First-principles data

## spinel cobalt orthogermanate
PBEsol results
net magnetic moment μ: 0.86 μ_B/atom

## BiCuF$_4$ in Cmmm, no. 65
r2SCAN results
net magnetic moment μ: 0.01 μ_B/atom

## AsClV in Amm2, no. 38, (100) plane strained biaxially by -4.5%, remaining dimensions unchanged
rVV10 results
remark: doubtful: the cell may not be fully relaxed
net magnetic moment μ: 0.00 μ_B/atom

## V2SSe3 in P3m1, +2% biaxial strain in the (0001) plane, other dimensions held
r2SCAN+rVV10 results
net magnetic moment μ: 0.33 μ_B/atom

## tetragonal O6RuSr2Ti in I4/m, using the Sr2HfRuO6 cell parameters
PBEsol results
net magnetic moment μ: 0.20 μ_B/atom

## MnSiCO in Cm, +0.75% biaxial strain in the (001) plane
PBE results
net magnetic moment μ: 0.00 μ_B/atom

## vanadium(IV) telluride, two-dimensional crystal, same cell size and shape as MoTe$_2$
PBE results
net magnetic moment μ: 0.33 μ_B/atom

## calcite-type VBO3 in R-3c, spins ferromagnetic
WC results
net magnetic moment μ: 0.40 μ_B/atom
expt.: VBO3 (R-3c): net moment = 0.362 μB/atom (from static magnetisation)

## Cr$_4$FeMnS$_8$ in F-43m, no. 216
PBE results
remark: not the ground state
net magnetic moment μ: 1.47 μ_B/atom

## Co$_3$Fe in P4/mmm, no. 123, (100) in-plane biaxial strain of +2%
PBE results
net magnetic moment μ: 1.91 μ_B/atom

## AuInMn3O8 in Cm
vdW-DF-cx results
net magnetic moment μ: 0.68 μ_B/atom

## AsErLaP in R3m, no. 160
r2SCAN results
net magnetic moment μ: 0.73 μ_B/atom

## Ba2GdInTe5 in Cmc21
PBE+U results
net magnetic moment μ: 0.78 μ_B/atom

## NaO$_2$SV in P4/mmm, no. 123, same cell size and shape as NaTaO$_2$S
PBE results
net magnetic moment μ: 0.00 μ_B/atom

## NiSn3Sb in P42/mnm
PBE results
net magnetic moment μ: 0.00 μ_B/atom

## NaVNbO4 in C2
r2SCAN results
net magnetic moment μ: 0.21 μ_B/atom

## Cs$_4$S$_5$V$_2$ in Cm, no. 8
LDA results
net magnetic moment μ: 0.36 μ_B/atom

## CdMn3Te4 in P-3m1
optB86b-vdW results
net magnetic moment μ: 0.61 μ_B/atom

## FeGe$_2$Pt in P2$_1$, no. 4, (001) in-plane biaxial strain of +1.2%
r2SCAN results
net magnetic moment μ: 0.00 μ_B/atom

## Ba$_2$O$_6$RuTi in Fm-3m, no. 225
RPBE results
net magnetic moment μ: 0.20 μ_B/atom

## FeS$_2$Se$_2$Ta in P-6m2, no. 187
rVV10 results
net magnetic moment μ: 0.26 μ_B/atom

## L12 Fe$_3$Pt in Pm-3m, no. 221, uniaxial strain ∥ [001]: +2%
LDA results
net magnetic moment μ: 1.89 μ_B/atom
expt.: unstrained Fe0.75Pt0.25 (alloy, Fm-3m): saturation moment per atom = 2.27 μB (experiment)

## FePd3 in P4/mmm
r2SCAN results
remark: not the ground state
net magnetic moment μ: 1.02 μ_B/atom
expt.: FePd3 (Pm-3m): saturation moment per atom = 1.147 μB (experimental moment per unit cell)

## MnVBi2Br2 in Pm
revPBE results
remark: not the ground state
net magnetic moment μ: 1.08 μ_B/atom